Q: What does B3LYP give for DyFeO3 in Pnma (remark: in its own antiferromagnetic order; 4f moments left out)?
A: The magnetic moment per atom is 0.0 μ_B/atom.

In experiments on Tl6SI4 (P4/mnc), the band gap is 2.04 eV.
Task: estimate the DD-RSH-CAM with spin-orbit coupling result for Tl$_{6}$SI$_{4}$ in P4/mnc (on the r2SCAN+rVV10 structure).
Answer: calculated band gap 2.0 eV

Q: What does PBE0 give for CeWO4Cl in Pc (on the r2SCAN+U structure)?
A: The calculated band gap is 3.7 eV.

Experiment gives Rb3Sb2Br9 (P-3m1) an optical gap of 2.48 eV (at an unstated temperature).
Task: estimate the QSGW result for Rb3Sb2Br9 in P-3m1 (on the r2SCAN+rVV10 structure).
Answer: calculated smallest direct gap 3.72 eV

In experiments on ZrCl4 (P2/c), the volume is 27.82 Å³/atom (diffraction).
Q: What does DFT-PBE give for ZrCl4 in P2/c?
A: The mean atomic volume is 36 Å^3/atom.

Task: estimate the rVV10 result for α-spodumene (LiAlSi$_{2}$O$_{6}$).
Answer: calculated band gap 5.2 eV

In the lab, BaCuSF (P4/nmm) shows a band gap of 3.2 eV (298 K, bulk sample, undoped).
Task: estimate the LAK result for barium copper sulfur fluoride (BaCuSF) in P4/nmm.
Answer: calculated smallest direct gap 2.04 eV

As measured, Er2CdS4 (Fd-3m) has a = 11.135 Å (spinel).
Task: estimate the r²SCANh result for spinel Er$_{2}$CdS$_{4}$.
Answer: lattice constant a 11.144 Å

Experimentally, AsI3 (R-3) has a formation enthalpy of -57 kJ/mol, or -0.148 eV/atom (298 K).
Q: What does MS2 give for arsenic triiodide (AsI$_{3}$) in R$\bar{3}$?
A: The formation energy is -0.2 eV atom⁻¹.

As measured, Ca3Ga3TaSi2O14 (P321) has a = 8.11, c = 4.983 Å (single crystal, single-crystal X-ray diffraction).
Q: What does LAK give for catangasite (CTGS)?
A: The lattice constant a is 8.161 Å and the unit-cell parameter c is 5.004 Å.

Q: What does HSE06+D3 give for tetragonal BiOI in P4/nmm (remark: without LO-TO splitting)?
A: The highest Γ-point phonon frequency is 462 cm⁻¹.

In the lab, BeTe (F-43m) shows an electronic permittivity of 7 (zinc blende, 298 K, infrared reflection).
Q: What does r²SCAN+D3 give for BeTe in F-43m?
A: The ion-clamped dielectric constant is 6.92.

In the lab, TiSi2 (Fddd) shows a bulk modulus of 148.9 GPa (single crystal, Hill average of Nakamura's measured elastic constants).
Task: estimate the r²SCAN+D3 result for C54 TiSi2 in Fddd.
Answer: compression modulus 157 GPa

In the lab, K2Ca(CO3)2 (R-3m) shows a bulk modulus of 48.8 GPa (single crystal, 298 K, single-crystal synchrotron XRD in helium to 6 GPa).
Q: What does r²SCAN+D4 give for bütschliite K$_{2}$Ca(CO$_{3}$)$_{2}$?
A: The compression modulus is 55 GPa.

As measured, CeCo3B2 (P6/mmm) has a Debye temperature of 278 K (calorimetric, specific heat).
Q: What does optB86b-vdW give for CeCo3B2 in P6/mmm, No. 191?
A: The longitudinal sound velocity is 6.58 km s⁻¹, the shear-wave speed is 3.69 km s⁻¹ and the characteristic Debye temperature Θ is 549 K.

Task: estimate the mBJ result for MgIn2S4 in Imma (on the r2SCAN structure).
Answer: calculated band gap 2.0 eV

Task: estimate the rVV10 result for Ba2NiWO6 in Fm-3m (remark: in its own antiferromagnetic order).
Answer: magnetic moment per atom 0.0 μ_B/atom

Experiment gives CuZn (Pm-3m) a Debye temperature of 299 K.
Task: estimate the rVV10 result for beta-brass (CuZn) in Pm-3m.
Answer: longitudinal sound velocity 4.38 km s⁻¹, shear-wave speed 1.97 km s⁻¹ and characteristic Debye temperature Θ 247 K

Task: estimate the PBE0 result for Ba3Bi2TeO9 in P-3c1.
Answer: formation energy -1.9 eV atom⁻¹

When CuB2O4 (I-42d) is measured, the refractive index is 1.75 (at 589 nm) and the size of the birefringence is 0.0031 (at 800 nm, 293 K, static birefringence at the 1.55 eV probe energy).
Task: estimate the r²SCAN with independent particles and r²SCAN's gap result for CuB2O4 in I-42d (r2SCAN-optimized structure) (remark: at long wavelengths).
Answer: RI 1.93 and optical anisotropy Δn 0.0767

In experiments on BiTaO4 (Pnna), the volume is 13.72 Å³/atom (diffraction).
Task: estimate the MS2 result for alpha-bismuth tantalate.
Answer: mean atomic volume 14 Å^3/atom

Measurements on CdS (P63mc) find a formation enthalpy of -161.9 kJ/mol (single crystal, 298 K).
Task: estimate the BEEF-vdW, with its ensemble's spread result for wurtzite cadmium sulfide.
Answer: formation energy -0.7 eV atom⁻¹

Measurements on Ni3P (I-4) find a = 8.951, c = 4.386 Å (single crystal, 295 K, single-crystal X-ray diffraction).
Q: What does r²SCAN+D3 give for trinickel phosphide (Ni$_{3}$P) in I$\bar{4}$?
A: The lattice constant a is 8.818 Å and the unit-cell parameter c is 4.306 Å.

In the lab, BaGd2CuO5 (Pnma) shows a = 12.321, b = 5.724, c = 7.226 Å (diffraction, on the paper's own axes).
Q: What does r²SCANh give for BaGd2CuO5 in Pnma?
A: The lattice constant a is 12.272 Å, the unit cell dimension b is 5.710 Å and the unit-cell parameter c is 7.227 Å.

Measurements on Co2MnSn (Fm-3m) find a volume of 13.57 Å³/atom (diffraction).
Task: estimate the AM05 result for Heusler Co$_{2}$MnSn.
Answer: mean atomic volume 13 Å^3/atom

In the lab, TbB4 (P4/mbm) shows a = 7.119, c = 4.029 Å (tetragonal).
Task: estimate the revPBE+D3 result for terbium tetraboride (TbB$_{4}$) in P4/mbm.
Answer: lattice constant a 7.046 Å and unit-cell parameter c 3.990 Å

Experimentally, PbTe (Fm-3m) has a C44 of 13 GPa (rock salt, 300 K).
Q: What does vdW-DF-cx give for rock-salt PbTe in Fm-3m?
A: The elastic tensor component C$_{33}$ is 126 GPa, the elastic tensor component C$_{44}$ is 13.9 GPa and the elastic tensor component C$_{66}$ is 13.9 GPa.

In the lab, SrB6 (Pm-3m) shows a band gap of 1.15 eV (cubic hexaboride, single crystal, ARPES).
Task: estimate the r²SCANh result for strontium hexaboride (SrB$_{6}$) in Pm$\bar{3}$m.
Answer: calculated smallest direct gap 0.45 eV

Q: What does r²SCAN+rVV10 give for rhombohedral perovskite praseodymium aluminate?
A: The elastic tensor component C$_{33}$ is 440 GPa, the elastic tensor component C$_{44}$ is 132 GPa and the elastic tensor component C$_{66}$ is 115 GPa.

Task: estimate the DFT (LDA) result for Bi12SiO20 in I23.
Answer: formation energy -1.6 eV atom⁻¹

Q: What does PBE+D3 give for Bi2Mo2O9 in P21/c (remark: D3 may have made this false)?
A: The highest Γ-point phonon frequency including LO-TO splitting is 901 cm⁻¹.

Experiment gives CaS (Fm-3m) a zone-centre LO phonon of 342 cm⁻¹.
Task: estimate the DFT-r2SCAN result for rock-salt calcium sulfide.
Answer: highest Γ-point phonon frequency including LO-TO splitting 349 cm⁻¹ and LO(Γ) frequency 349 cm⁻¹